Calculated properties

According to r2SCAN, CuGa₂LaZn (space group I4̄m2, #119) (remark: without LO-TO splitting) has a maximum zone-center phonon frequency (no LO-TO splitting) of 207 cm⁻¹.
At the r2SCAN level, Sr4SbBiO (space group I4mm) (remark: without LO-TO splitting) shows a maximum zone-center phonon frequency (no LO-TO splitting) of 283 cm⁻¹.
At the PBEsol level, CaPt₂Y (space group P4/mmm, #123) (+0.75% strain applied along the [001] axis) (remark: without LO-TO splitting) shows a maximum zone-center phonon frequency (no LO-TO splitting) of 233 cm⁻¹.
When unstrained ZnO (P63mc) is measured, the highest zone-centre phonon is 551.7 cm⁻¹ (single crystal, 10 K, inelastic neutron scattering). According to PBEsol, ZnO (zinc(II) oxide) (space group R3m, #160) (+1.5% strain applied along the [0001] axis) (remark: without LO-TO splitting) has a maximum zone-center phonon frequency (no LO-TO splitting) of 540 cm⁻¹.
According to PET-MAD-S 1.6 (machine-learned potential), ordered In₀.₂₅Ga₀.₆₂₅Al₀.₁₂₅P (space group P3m1, #156) (remark: without LO-TO splitting) has a maximum zone-center phonon frequency (no LO-TO splitting) of 453 cm⁻¹.
At the HSE03+SOC level, ordered Sr₀.₅Ca₀.₅TiO₃ (space group Imm2, #44) (remark: without LO-TO splitting) shows a maximum zone-center phonon frequency (no LO-TO splitting) of 846 cm⁻¹.
According to PBEsol, CuGa₂Rh₃ (space group P3̄m1, #164) (remark: without LO-TO splitting) has a maximum zone-center phonon frequency (no LO-TO splitting) of 246 cm⁻¹.
According to PBEsol, Ga₂O₇Si₂ (space group C2/m, #12) (at the lattice parameters of Al₂Si₂O₇) (remark: without LO-TO splitting) has a maximum zone-center phonon frequency (no LO-TO splitting) of 1231 cm⁻¹.